Comparing methods with experiment: volume

### Na4Sn4(C2O4)3F6 (P-1)
| source | value | notes |
|---|---|---|
| lab | 13.95 Å³/atom | 293 K, diffraction |
| lab | 14.02 Å³/atom | 302 K, diffraction |
| r2SCAN meta-GGA | 13.81 Å³/atom | calculated |

### NiC2N4H2 (Pnnm)
| source | value | notes |
|---|---|---|
| lab | 10.16 Å³/atom | 293 K, diffraction |
| r2SCAN meta-GGA | 10.07 Å³/atom | calculated |
| r²SCAN+rVV10 | 9.79 Å³/atom | calculated |

### CeMgZn2 (Fm-3m)
| source | value | notes |
|---|---|---|
| lab | 21.77 Å³/atom | 295 K, diffraction |
| r2SCAN meta-GGA | 21.09 Å³/atom | calculated |

### Hg2Zn2OF6 (Fd-3m)
| source | value | notes |
|---|---|---|
| lab | 12.54 Å³/atom | diffraction |
| r2SCAN meta-GGA | 12.88 Å³/atom | calculated |

### LiNi2P3O10 (P21/m)
| source | value | notes |
|---|---|---|
| lab | 10.55 Å³/atom | 298 K, diffraction |
| r²SCAN+U | 10.6 Å³/atom | calculated |

### Ag4Bi2O5 (Pnna)
| source | value | notes |
|---|---|---|
| lab | 16.22 Å³/atom | diffraction |
| r2SCAN meta-GGA | 16.54 Å³/atom | calculated |
| HSE06 hybrid DFT | 17.48 Å³/atom | calculated |
| r²SCAN+rVV10 | 15.96 Å³/atom | calculated |
| r²SCANh | 16.58 Å³/atom | calculated |

### M'-YbTaO4
| source | value | notes |
|---|---|---|
| lab | 11.96 Å³/atom | diffraction |
| SevenNet-0+D3(BJ) (machine-learned potential) | 12.34 Å³/atom | calculated |
| GGA-PBEsol | 11.65 Å³/atom | calculated |
| r2SCAN meta-GGA | 11.89 Å³/atom | calculated |

### Pr(SO4)(OH) (P21/c)
| source | value | notes |
|---|---|---|
| lab | 11.59 Å³/atom | 293 K, diffraction |
| r2SCAN meta-GGA | 11.73 Å³/atom | calculated |

### BaPbO3 (Imma)
| source | value | notes |
|---|---|---|
| lab | 15.44 Å³/atom | diffraction |
| r²SCAN+rVV10 | 15.6 Å³/atom | calculated |
| r2SCAN meta-GGA | 15.79 Å³/atom | calculated |
| GGA-PBEsol | 15.68 Å³/atom | calculated |
| HSE06 hybrid DFT | 15.55 Å³/atom | calculated |
| DFT-LDA | 15.43 Å³/atom | calculated |
| GGA-PBE | 16.43 Å³/atom | calculated |
| vdW-DF2 | 17.98 Å³/atom | calculated |
| MACE-MPA-0 (machine-learned potential) | 16.42 Å³/atom | calculated |

### colusite Cu13Ge3MoS16
| source | value | notes |
|---|---|---|
| lab | 18.03 Å³/atom | 293 K, diffraction |
| r2SCAN meta-GGA | 17.79 Å³/atom | calculated |

### NaMnP2O7 (P-1)
| source | value | notes |
|---|---|---|
| lab | 12.18 Å³/atom | diffraction |
| PBE+U | 12.06 Å³/atom | calculated |

### C8H6CdCl2N4 (Cmcm)
| source | value | notes |
|---|---|---|
| lab | 12.29 Å³/atom | 223 K, diffraction |
| r²SCAN+rVV10 | 11.93 Å³/atom | calculated |

### Li2PtGa (F-43m)
| source | value | notes |
|---|---|---|
| lab | 13.97 Å³/atom | diffraction |
| optB88-vdW | 14.06 Å³/atom | calculated |
| HISS | 13.57 Å³/atom | calculated |
| PET-MAD-S 1.6 (machine-learned potential) | 13.58 Å³/atom | calculated |
| HSE06 hybrid DFT | 13.64 Å³/atom | calculated |
| r2SCAN meta-GGA | 13.59 Å³/atom | calculated |
| GGA-PBEsol | 13.59 Å³/atom | calculated |
| vdW-DF2 | 15.12 Å³/atom | calculated |
| GGA-PBE | 13.98 Å³/atom | calculated |

### C5H9AuBr3N (Pnma)
| source | value | notes |
|---|---|---|
| lab | 14.95 Å³/atom | 143 K, diffraction |
| r²SCAN+rVV10 | 14 Å³/atom | calculated |

### Tm4Mo4O11 (Pbam)
| source | value | notes |
|---|---|---|
| lab | 12.32 Å³/atom | 293 K, diffraction |
| r²SCANh | 12.06 Å³/atom | calculated |

### C5H5F3N2O3 (P21/c)
| source | value | notes |
|---|---|---|
| lab | 10.21 Å³/atom | 113 K, diffraction |
| r²SCAN+rVV10 | 9.52 Å³/atom | calculated |